| Compound | Space group | System | Method | Result | lab value |
|---|---|---|---|---|---|
| ScTi15N8 | No. 44 | - | r2SCAN | shear modulus 127 GPa; Young's modulus 317 GPa | - |
| GaSb | - | - | r2SCAN+rVV10 | density 5.59 g/cm³; cohesive energy 3.12 eV/atom | density 5.619 g/cm³ (single crystal, 293 K), cohesive energy 138.6 kcal/mol |
| CdGeO3 ilmenite | - | - | DD-RSH-CAM with spin-orbit coupling | calculated band gap 4.52 eV | - |
| Al4AsP3(100) surface | No. 38 | - | r2SCAN+rVV10 | surface energy 1.11 J/m2 | - |
| CuGa3As2Te2 | P-4m2 | - | r2SCAN+rVV10 | volume 24.6 Å³/atom | - |
| NaNi6Ge4 | No. 187 | - | r2SCAN | mean energy of a set of vacancies 1.01 eV | - |
| TiGeSi | No. 63 | - | r2SCAN | energy of formation -0.47 eV/atom | - |
| W5N6 | No. 193 | - | HSE06 | calculated band gap 0.00 eV | - |
| Ra4Sn4O11 | No. 38 | - | r2SCAN | calculated least direct gap 1.88 eV | - |
| GaAl4Sb5 | No. 160 | - | r2SCAN+rVV10 | bulk modulus 57 GPa | - |
| perovskite-type GdRh3B | - | - | r2SCAN+rVV10 | calculated band gap 0.00 eV | band gap 0 eV (metallic, no gap) |
| Ba8Bi15PO48 | No. 149 | gap: HSE06, wavelength: 589, thickness: 500 | HSE06 (with r2SCAN's spin-orbit coupling added) | calculated band gap with spin-orbit coupling 2.34 eV; calculated excess of the least direct gap over the band gap with spin-orbit coupling 0.03 eV | - |
| Mn7GeN2 | Fm-3m | - | r2SCAN+rVV10 | energy of formation -0.35 eV/atom | - |
| Tm2AlSi2 | No. 71 | - | r2SCAN | density 7.20 g/cm³; energy above competing phases -7 meV/atom; states at Fermi level 0.46 per eV per atom | - |
| TbSbTe3 | No. 160 | - | the study of doping limits (r2SCAN+rVV10, against HSE06's band edges) | n-type doping limit below the conduction-band bottom 0.59 eV; p-type doping limit above the valence-band top -0.18 eV; higher doping limit 0.59 eV | - |
| HfV3C | No. 62 | - | r2SCAN | shear modulus 109 GPa; Young's modulus 277 GPa | - |